DFT results

Zn2SiO4 (I-42m) was studied in DFT-PBEsol, where its volume equals 12.3 Å³/atom. Measurements on Zn2SiO4 (R-3) find a volume of 12.46 Å³/atom (diffraction).
Within DFT-r2SCAN, ZnBeSe2 (P-4m2) (under uniaxial strain of -2% in the [001] direction) is found to have a lattice constant a of 3.841 Å, a lattice constant c of 5.357 Å, a density of 4.883 g/cm³, a mean distance to the nearest neighbour of 2.305 Å, a shortest distance from Zn to its first shell of neighbours of 2.421 Å and a longest distance from Zn to its first shell of neighbours of 2.421 Å.
Within DFT (LDA), FrBe2BO3F2 (R32) is found to have a hole mass (harmonic mean over directions) of 2.277 m_e.
Within optB88-vdW, SnZrBr8 (P2) is found to have an energy of formation of -1.32 eV/atom.
TiBaS3 (P4mm) was studied in DFT-PBEsol, where its volume equals 21.6 Å³/atom. Measurements on TiBaS3 (P63/mmc) find a volume of 22.92 Å³/atom (diffraction).
HfInSn (Cmcm) was studied in HSE12s (remark: doubtful: the k-mesh, or the interpolation on it, may be too coarse), where its density of states within about 0.2 eV of the Fermi level equals 0.425 states/eV per atom.
Within DFT-r2SCAN, Al5P3As2 (I-4m2) (remark: doubtful) is found to have a mean electron mass of 0.37 m_e.
Within DFT-r2SCAN, GeSi2 (P-3m1) (pressure: 1 GPa) is found to have a lowest optical phonon at the zone centre (negative if imaginary) of 79.41 cm⁻¹, a mean lattice thermal conductivity at 300 K of 82.56 W/(m K), a lattice thermal conductivity across the c axis at 300 K of 89.42 W/(m K), a lattice thermal conductivity along the c axis at 300 K of 68.82 W/(m K) and a mean lattice thermal conductivity at 300 K with a single isotope of each element of 95.75 W/(m K).
RhTa3 (Pm-3n) was studied in DFT (LDA), where its density of states within about 0.2 eV of the Fermi level equals 0.513 states/eV per atom.
Within DFT-r2SCAN, ZnCd2Mg2Se5 (Imm2) is found to have a hole mass (harmonic mean over directions) of 0.695 m_e.
CsBrCl2 (R-3m) was studied in DFT (LDA) (remark: without LO-TO splitting), where its top optical phonon equals 279 cm-1.
Ga4N3As (Pmm2) was studied in rMS-RPBEl, where its theoretical band gap equals 0.00 eV.
Within revTPSS, Co2NiSiGe (P-6m2) (pressure: 3 GPa) is found to have a volume of 11.7 Å³/atom.
Within LAK, Cu3AsS4 (P-43m) (under uniaxial strain of +1% in the [110] direction) is found to have a density of states within about 0.2 eV of the Fermi level of 0.264 states/eV per atom.
InLiAs (P-3m1) (constrained to the LiInP lattice) was studied in DFT-HSE06, where its theoretical smallest direct gap equals 1.163 eV.
Within DFT-PBEsol, TlK3Br4 (Pm-3m) is found to have a mean electron mass of 0.38 m_e.
Within r²SCAN+D3(BJ)-ATM, CuAuBa (P-6m2) is found to have a volume of 26.0 Å³/atom.
NbRb2SeCl5 (I4mm) was studied in DFT-PBEsol, where its volume equals 28.3 Å³/atom.
Within PET-MAD-S 1.6 (machine-learned potential), AuSrBaP (F-43m) is found to have a bulk modulus of 45 GPa.
Within G0W0+BSE, AgBO2 (I-42d) is found to have a binding energy of the lowest direct exciton of 0.451 eV and a refractive index at 589 nm with excitons of 2.067.
Within HSE06+D3(BJ), HfTe2S (P21/m) is found to have a lowest optical phonon at the zone centre (negative if imaginary) of 62.24 cm⁻¹.
LiTi2Ir3 (P4/mmm) was studied in DFT-PBEsol, where its volume equals 13.7 Å³/atom.
Within DFT-PBEsol, CuZnSb2 (Amm2) is found to have a bulk modulus of 54 GPa.
Within r²SCAN+D3(BJ)-ATM, IrCsS2 (P-3m1) is found to have a lowest optical phonon at the zone centre (negative if imaginary) of 57.48 cm⁻¹, a mean electronic relative permittivity of 8.065 and a long-wavelength refractive index (mean over directions) of 2.840.